compound; symmetry; case; theory; remark; calculated minimum direct band gap [eV]; expt.
In1 N2 Sc1; P3m1; -; MS2; -; 1.436; -
Al3 As5 Ga3 Sb1; Cm; ε_biax = -1% in the (001) plane; GGA-PBE; -; 0.442; -
Al1 In3 N6 Sc2; P1; ε_biax = +0.75% in the (010) plane; LDA; -; 1.635; -
CaSrSn2O6; Fm-3m; -; HSE06@PBE; -; 3.316; -
Bi2 Ge1 Sb2 Se7; P3m1; -; PBE0@PBE; doubtful: the step to a band edge, which was taken from another method's bands, may not hold here; 0.742; -
Ba3 O9 Ti2 Zr1; Pmm2; at 8 gigapascals; HSE06; -; 3.952; -
Ge1 Hf1 Ni1; F-43m; ε_biax = -2% in the (001) plane; GW (G0W0@PBE); -; 1.834; -
rhombohedral GeSe; R3m; -; GGA-PBE; -; 0.299; GeSe (Pnma): smallest direct gap 1.15 eV (single crystal, room-temperature absorption)
Cl6 Cs1 Pb1 Rb1; F-43m; -; LDA; -; 0.921; -
As4 S3 Se3; -; nanosheet, at the lattice parameters of Sb4S3Se3; HSE06@PBE; -; 1.072; -
Pb2ZrTiO6; Pmm2; started as Pm; r²SCAN; -; 2.725; -
Ge1 Se4 Sn1; -; nanosheet, +3.2% equibiaxial in-plane strain; PBE0@PBE; -; 1.740; -
Ge1 Si1; Pmma; (100)-plane biaxial strain: +2.4%, cell clamped out of plane; GGA-PBE; doubtful: the gap is so narrow that the bands may be crossed or inverted; 0.502; -
Ge5 N8 Sn1; R-3m; uniaxial strain ε = +1% along [1-100]; HSE06@PBE; -; 2.092; -
tetragonal zircon BiVO4; -; at 12 gigapascals; GLLB-SC; -; 3.018; -
Ge2 S5 Sc2; P-3m1; -; GGA-PBE; -; 1.023; -